How well do first-principles methods describe BaHo2CoO5 (Pnma)?

Volume
- calculated, r²SCAN+U: 13.59 Å³/atom
- expt.: 13.75 Å³/atom (diffraction)